crystal & space group & system & functional & remark & result & experiment \\
\hline
tetragonal SrCl$_2$ & #136 & - & r2SCAN & - & average ε$_∞$ 2.464; n$_∞$ (orientational average) 1.570; extraordinary minus ordinary refractive index 0.029 & SrCl2 (Fm-3m): electronic permittivity = 2.86 (Lorentz-oscillator analysis of infrared reflectivity), refractive index = 1.65 (at 589 nm) \\
cubic SrTiO$_3$ & #221 & at 6 GPa & PBE & - & average ε$_∞$ 6.164; n$_∞$ (orientational average) 2.483; extraordinary minus ordinary refractive index 0.000 & SrTiO3 (Pm-3m) at ambient pressure: refractive index = 2.409 (single crystal, at 589 nm, Verneuil boule); SrTiO3 (perovskite, Pm-3m) at ambient pressure: electronic permittivity = 5.2; SrTiO3 (phase not stated) at ambient pressure: size of the birefringence = 0.001 (single crystal, 99% 18O-substituted, ferroelectric, approximate low-temperature maximum, zero field, rotating analyzer) \\
Ba2ZrSnO6 & Fm-3m & at 5 GPa & PBEsol & - & average ε$_∞$ 4.607; n$_∞$ (orientational average) 2.146; extraordinary minus ordinary refractive index 0.000 & - \\
ZB InP & - & - & PBEsol+D3(BJ) & doubtful & average ε$_∞$ 11.43; n$_∞$ (orientational average) 3.381 & electronic permittivity = 9.6 (cubic), refractive index = 3.17 (at 1500 nm) \\
half-Heusler NbCoSn & - & -0.75% biaxial strain in the (001) plane & PBEsol & doubtful & average ε$_∞$ 23.89; n$_∞$ (orientational average) 4.888 & - \\
Cd4Zn2S3Se3 & P3m1 & - & PBEsol & doubtful & average ε$_∞$ 7.284; n$_∞$ (orientational average) 2.699 & - \\
rock-salt CaSe & Fm-3m & - & r2SCAN & - & average ε$_∞$ 5.080; n$_∞$ (orientational average) 2.254; extraordinary minus ordinary refractive index 0.000 & electronic permittivity = 5.1 (rock-salt), refractive index = 2.292 (at 555 nm) \\
cubic CsCl & #225 & on the lattice of RbCl & PBE+D3(BJ) & - & average ε$_∞$ 2.677; n$_∞$ (orientational average) 1.636; extraordinary minus ordinary refractive index 0.000 & unstrained CsCl (Pm-3m): electronic permittivity = 2.6 (square of refractive index); unstrained CsCl (cubic, Pm-3m): refractive index = 1.6418 (at 589 nm, 298 K) \\
MgHgS2 & P-4m2 & - & PBEsol & doubtful & average ε$_∞$ 6.443; n$_∞$ (orientational average) 2.538 & - \\
AlN & F-43m & - & PBE+D3(BJ) & - & average ε$_∞$ 4.582; n$_∞$ (orientational average) 2.140; extraordinary minus ordinary refractive index 0.000 & electronic permittivity = 4.2 (zinc blende); AlN (phase not stated): refractive index = 2.2 (single crystal, approximate, nearly constant over 400-600 nm) \\
orthorhombic ordered Mg$_{0.25}$Zn$_{0.75}$O & #25 & at 5 GPa & PBEsol & doubtful & average ε$_∞$ 4.384; n$_∞$ (orientational average) 2.094 & - \\
wurtzite ZnO & P63mc & -0.5% uniaxial strain along [0001] & PBE & doubtful & average ε$_∞$ 5.600 & unstrained ZnO (P63mc): electronic permittivity = 3.73 \\